Calculated properties

Crystal  Space group  System  experiment  Functional  Result
cubic TiMnRhGe  F-43m, #216  +0.8% biaxial strain in the (001) plane  -  HSE06  density 8.783 g/cm3; ⟨dNN⟩ 2.576 Å; min. Ge–1NN distance 2.576 Å; distance from germanium to the furthest atom in its first coordination sphere 2.576 Å; (001) out-of-plane strain -0.562 %
trigonal TaV5  P-3m1, #164  -  -  r²SCAN  density 8.550 g/cm3; ⟨dNN⟩ 2.578 Å; a-axis lattice constant 4.297 Å; c 5.291 Å; ⟨d⟩ from the Ta site to its 8 NNs 2.656 Å
rhombohedral Hf2AuC  R3m, #160  -  -  r²SCAN  density 14.36 g/cm3; ⟨dNN⟩ 2.438 Å; a-axis lattice constant 3.274 Å; c 21.15 Å; ⟨d⟩ from the Hf site to its 3 NNs 2.279 Å
1T-Sc2CCl2  P-3m1  -  a = 3.4, c = 8.858 Å  r2SCAN+D3(BJ)  density 3.195 g/cm3; ⟨dNN⟩ 2.428 Å; a-axis lattice constant 3.424 Å; c 8.850 Å; ⟨d⟩ from the Cl site to its 3 NNs 2.581 Å
orthorhombic Na2MgBrClI2  Immm, #71  -  -  r²SCAN  density 3.379 g/cm3; ⟨dNN⟩ 2.827 Å; a-axis lattice constant 4.829 Å; b-axis length 5.241 Å; c 17.07 Å; ⟨d⟩ from the Na site to its 9 NNs 3.498 Å
K2AgLiTeSe  I212121  -  -  r²SCAN  density 3.944 g/cm3; ⟨dNN⟩ 2.980 Å; a-axis lattice constant 6.612 Å; b-axis length 6.649 Å; c 15.31 Å; ⟨d⟩ from the Ag site to its 4 NNs 2.819 Å
cubic Cs2NaSbBr6  Fm-3m, #225  -  -  HSE06  density 3.942 g/cm3; ⟨dNN⟩ 3.055 Å; a-axis lattice constant 11.45 Å; ⟨d⟩ from the Sb site to its 6 NNs 2.789 Å
Ni2In-type CaF2  P63/mmc  -  CaF2 (Fm-3m): density = 3.18 g/cm³ (natural)  r²SCAN  density 3.599 g/cm3; ⟨dNN⟩ 2.363 Å; a-axis lattice constant 3.861 Å; c 5.580 Å; minimum distance from Ca to any other atom 2.229 Å
orthorhombic Ti2Cr2CN  Imma, #74  -  -  r²SCAN  density 5.921 g/cm3; ⟨dNN⟩ 1.987 Å; a-axis lattice constant 4.242 Å; b-axis length 4.244 Å; c 14.07 Å; average distance from N to its 6 nearest neighbors 2.083 Å
tetragonal Mo2RhCu  P4/mmm, #123  -  -  r²SCAN  density 10.55 g/cm3; ⟨dNN⟩ 2.661 Å; a-axis lattice constant 3.763 Å; c 3.981 Å; ⟨d⟩ from the Cu site to its 12 NNs 2.713 Å
tetragonal K2ScCl5  P4/mmm, #123  -  -  r²SCAN  density 1.997 g/cm3; ⟨dNN⟩ 2.725 Å; a-axis lattice constant 7.130 Å; c 4.913 Å; ⟨d⟩ from the K site to its 10 NNs 3.529 Å
tetragonal MgYZn2Hg  I-4m2, #119  -  -  r²SCAN  density 7.273 g/cm3; ⟨dNN⟩ 2.678 Å; a-axis lattice constant 4.124 Å; c 11.94 Å; ⟨d⟩ from the Hg site to its 8 NNs 2.823 Å